Computed values

DFT (LDA) run on Ni [Cmcm, No. 63] (remark: doubtful: it includes the strain energy of another functional's geometry) finished: energy relative to the fcc structure = 228.7 meV/atom
PET-MAD-S 1.6 (machine-learned potential) run on W4Mo3 [Fmm2], +2% uniaxial strain along [010] finished: volume = 16.0 Å³ per atom
revTPSS run on Si7C3Ge4 [R3m] finished: density of states within about 0.4 eV of the Fermi level = 0.134 states/eV per atom
DFT (PBEsol) run on F6K2Mn [Fm-3m, No. 225] (remark: doubtful) finished: hole mass (harmonic mean over directions) = 7.035 m_e
DFT (PBE) run on Cr2MgO4 [Cmc2_1, No. 36] finished: largest spin moment on one atom = 2.290 μB [measured: Cr2MgO4 (phase not stated): ordered moment 2.63 μB (for Cr, 4.2 K)]
HSEsol run on ordered ScGa0.5Al0.5S3 [Cm, No. 8] finished: theoretical smallest direct gap = 1.686 eV
GFN1-xTB (tight binding) run on ordered Si0.125Ge0.875 [Pmm2, No. 25], -1% biaxial strain in the (100) plane finished: theoretical band gap = 0.00 eV
rVV10 run on Si2CGe [P-6m2] finished: volume = 22.2 Å³ per atom
DFT (PBE) run on MnO2Zn [Pmc2_1, No. 26], -1% biaxial strain in the (001) plane finished: volume = 12.9 Å³ per atom
DFT (PBE) run on ordered ScIn0.5Ga0.5O3 [R3, No. 146], -0.75% uniaxial strain along [11-20] finished: energy relative to the unstrained cell = 0.458 meV/atom, uniaxial stress, positive in tension = -1.505 GPa
PET-MAD-S 1.6 (machine-learned potential) run on Li3Pb [Fm-3m, No. 225] finished: volume = 18.4 Å³ per atom [measured: volume 18.69 Å³/atom (diffraction)]
DFT (r2SCAN) run on ordered ZrPCl0.5Br0.5, two-dimensional structure, +2% biaxial strain in its plane (remark: doubtful) finished: ionization potential = 4.52 eV